Calculated properties

compound & symmetry & method & remark & result & experiment \\
\hline
Cd(0001) coating on NaF(110) & - & r²SCAN+rVV10 & - & interface distance d$_{int}$ 2.74 Å & - \\
Fm-3m NdSb(100) on Cmcm YBO3(100) & - & r²SCAN+rVV10 & - & shortest interfacial contact distance 2.51 Å; dipole-induced potential shift at the interface 1.48 eV & - \\
PbSe & Fm$\bar{3}$m, #225 & hybrid DFT (HSE06) & - & calculated E$_{g}$ (with SOC) 0.31 eV & band gap 0.27 eV (powder, diffuse reflectance) \\
Ti$_{3}$B$_{4}$(001) deposited on Bi$_{12}$SiO$_{20}$(100) & - & r²SCAN+rVV10 with HSE06 band edges & this method failed a lab check: a barrier's change between two metals on one substrate & p-SBH 3.18 eV & - \\
Co(0001) on NaTaO3(120) (orthorhombic perovskite structure) & - & r²SCAN+rVV10 & this method failed a lab check: a work of adhesion's change between two substrates & interface separation energy 1.03 J/m2; metal–substrate work of adhesion W$_{a}$ (not exceeding 2σ_metal) 1.03 J/m2; wetting angle θ 127 degrees & - \\
amorphous SiO$_{2}$/largely crystalline HfO$_{2}$ with a mixed oxide layer of 50% Ba and 50% In at 3.6×10¹⁴ cations/cm² & - & r²SCAN with HSE06's opening & a learned potential made the glass; this method failed its lab check & calculated E$_{g}$(slab) 4.484 eV & - \\
Fm-3m MnSe(100) on Fm-3m CdO(100) & - & r²SCAN+rVV10 with HSE06 band edges & - & VBO (MnSe relative to CdO) 1.22 eV; CBO (MnSe relative to CdO) 2.53 eV & - \\
AgInS$_{2}$(103)/CuGaSe$_{2}$(103) interface, coincidence cell 3 & - & hybrid DFT (HSE06) & not checked against measurements & VBO (AgInS$_{2}$ relative to CuGaSe$_{2}$) -0.66 eV; CBO (AgInS$_{2}$ relative to CuGaSe$_{2}$) -0.57 eV & - \\